Ta4CaO11 (P6322); PBE; static permittivity: 45 [observed: static permittivity 30 (in the basal plane, LCR meter)]
wurtzite GaN (P63mc); HSE06+D3 (remark: without LO-TO splitting); top optical phonon: 727 cm⁻¹ [observed: highest zone-centre phonon 692 cm⁻¹ (300 K, inelastic x-ray scattering)]
gadolinium aluminate perovskite; optB86b-vdW; energy of formation: -3.5 eV per atom [observed: formation enthalpy -1785 kJ/mol (perovskite, 298 K)]
Bi2MnTe4 (manganese bismuth telluride) (R-3m); revPBE+D3 (remark: D3 may have made this false); bulk modulus: 44 GPa
K2Mn(SO4)2·2H2O (P-1); PBEsol; energy of formation: -1.5 eV per atom [observed: K2Mn(SO4)2(H2O)2 (phase not stated): formation enthalpy -743.7 kcal/mol (298 K)]
alpha-tin monosulfide (Pnma); r2SCAN+D3; energy of formation: -0.5 eV per atom [observed: formation enthalpy -100 kJ/mol (298 K)]
Cu2Y (Imma); HSE06; lattice constant a: 4.464 Å; lattice constant b: 6.820 Å; lattice constant c: 7.170 Å [observed: a = 4.308, b = 6.891, c = 7.303 Å (diffraction, on the paper's own axes)]
jacobsite (manganese ferrite); HSE06+D3 (remark: D3 may have made this false); volume: 11 Å³ per atom [observed: volume 10.96 Å³/atom (diffraction)]
half-Heusler niobium iron antimonide; BLYP; bulk modulus: 145 GPa
wolframite-type magnesium tungstate; BLYP; static permittivity: 15 [observed: static permittivity 18 (298 K, component eps11, 5-500 kHz)]
Zn2Ca (Imma); B3LYP; lattice constant a: 4.657 Å; lattice constant b: 7.483 Å; lattice constant c: 7.669 Å [observed: a = 4.591, b = 7.337, c = 7.667 Å (on the paper's own axes)]
C15 TaV2 (Fd-3m); r²SCAN; cohesive energy: 5.89 eV per atom
chalcopyrite-type zinc silicon phosphide; AM05; theoretical least direct gap: 1.23 eV [observed: smallest direct gap 2.96 eV (298 K)]
chalcopyrite copper gallium diselenide (I-42d); vdW-DF2; lattice constant a: 5.869 Å; lattice constant c: 11.643 Å [observed: a = 5.61 Å (298 K)]
Zn2PN3 (Cmc21), r2SCAN-optimized structure; CAM-B3LYP; theoretical band gap: 7.4 eV [observed: band gap 4.2 eV (powder, N K-edge X-ray emission and absorption spectroscopy)]
MnB4 (manganese tetraboride) (P21/c); LDA; bulk modulus: 303 GPa [observed: bulk modulus 254 GPa (monoclinic, Peierls-distorted, synchrotron powder X-ray diffraction in diamond anvil cell)]
CuCaP2O7 (P21/c); PBE; spin moment of Cu: 0.64 μB
EuF2 (europium(II) fluoride) (Fm-3m); r2SCAN0; elastic constant C33: 128 GPa; elastic constant C44: 33.0 GPa; elastic constant C66: 33.0 GPa [observed: C44 29.9 GPa (fluorite, single crystal, 300 K, ultrasonic)]
CrF3 (R-3c); PBE+D3 (remark: D3 may have made this false); lattice constant a: 4.963 Å; lattice constant c: 13.321 Å [observed: a = 4.98, c = 13.22 Å (trigonal)]
Cs2HgCl4 (Pnma); vdW-DF-cx; energy of formation: -1.6 eV per atom
AgTlCs2Br6 (Fm-3m); r2SCAN-L; energy of formation: -1.2 eV per atom
α-NaFeO2-type BiKSe2; optB86b-vdW; energy of formation: -0.8 eV per atom
Lu7CsS11 (Cmce); SCAN; volume: 25 Å³ per atom [observed: volume 25.13 Å³/atom (293 K, diffraction)]
rock-salt potassium bromide, geometry from r2SCAN plus rVV10 nonlocal correlation; G0W0 from r2SCAN; theoretical least direct gap: 7.56 eV [observed: band gap 7.5 eV (rock-salt, approximate)]